DFT results

NiSrN [Cmcm] / r2SCAN+rVV10 / heat of formation -0.62 eV/atom
MoK$_{2}$Cl$_{4}$ [I4/mmm] / r2SCAN+rVV10 / highest magnetic moment on any atom 0.73 μ_B / saturation magnetization 0.00 T / energy gain of the FM state over the most stable alternative spin configuration -120 meV per magnetic atom
titanium sesquioxide [I2$_{1}$3] / r2SCAN+U+rVV10 / atomic volume 10.9 Å3/atom [experimental value: Ti2O3 (R-3c): volume = 10.44 Å³/atom (diffraction)]
CaAl2ThO6 [Pmc21] / HSE06 / atomic volume 10.5 Å3/atom
Th13Co8Au6Sn13 [R3] / r²SCAN / highest magnetic moment on any atom 1.91 μ_B / saturation magnetization 0.00 T / energy gain of the FM state over the most stable alternative spin configuration -1 meV per magnetic atom
Ta$_{2}$Pb$_{5}$O$_{8}$I$_{4}$ [P1] / r2SCAN+rVV10 / theoretical band gap 1.88 eV
Hf$_{2}$NF$_{2}$ [P$\bar{3}$m1] / r2SCAN+rVV10 / heat of formation -2.55 eV/atom
AgAlS$_{2}$O$_{8}$ [C2/m] / r²SCAN / total magnetic moment per atom 0.00 μB/atom
Cd$_{2}$CsSe$_{3}$ [P4$_{1}$2$_{1}$2] / r2SCAN+rVV10 / total magnetic moment per atom 0.00 μB/atom
Li2GaAlSe4 [I-4] / HSE06 / theoretical band gap 3.58 eV
MgH$_{5}$B [Pbcm] / r²SCAN / crystallographic density D$_{x}$ 0.80 g/cm³ / energy above the lowest-energy combination of other phases 69 meV atom⁻¹ / cohesive energy per atom 2.98 eV/atom
FeO [P42/mmc] / r²SCAN / energy of the lowest non-altermagnetic order relative to the lowest altermagnetic order 45.0 meV per magnetic atom / mean altermagnetic band splitting 0.507 eV / largest altermagnetic band splitting 1.50 eV / transport spin polarization for the optimal current direction 69 %
CoCd$_{2}$O$_{4}$ [Fddd] / r2SCAN+U / total magnetic moment per atom 0.00 μB/atom
Zr6Pt16Si7 [Fm-3m], compare: mixture / PBEsol / volume V from the PBE functional revised for solids (PBEsol) 15.54 Å3/atom / E$_{f}$ (PBEsol) -1.020 eV/atom
Fe$_{3}$Te [Immm] / r2SCAN+rVV10 / atomic volume 17.0 Å3/atom
ZnS2O7 [P-1] / r²SCAN / crystallographic density D$_{x}$ 3.03 g/cm³ / energy above the lowest-energy combination of other phases -52 meV atom⁻¹ / cohesive energy per atom 4.17 eV/atom
Cu$_{6}$Ca$_{2}$P$_{5}$ [I4/mmm] / r²SCAN / atomic volume 15.0 Å3/atom
Li$_{3}$MnCN$_{3}$ [P4/nmm] / r2SCAN+rVV10 / crystallographic density D$_{x}$ 2.67 g/cm³ / cohesive energy per atom 4.38 eV/atom
Nb$_{3}$O$_{7}$ [I$\bar{4}$m2] / r²SCAN / total magnetic moment per atom 0.00 μB/atom
Pt3Au [R-3m] / r2SCAN+rVV10 / heat of formation 0.03 eV/atom
Ba2InO3Cl [P4/nmm] / r2SCAN+rVV10 / crystallographic density D$_{x}$ 5.90 g/cm³ / energy above the lowest-energy combination of other phases -31 meV atom⁻¹ / cohesive energy per atom 5.08 eV/atom
HgBiS$_{2}$Cl [C2/m] / vdW-DF3-opt2 / atomic volume 26.6 Å3/atom
rubidium tribromide [R$\bar{3}$m] / r2SCAN+rVV10 / atomic volume 33.3 Å3/atom
vanadium antimonide [Cmcm] / r²SCAN / B$_{0}$ 88 GPa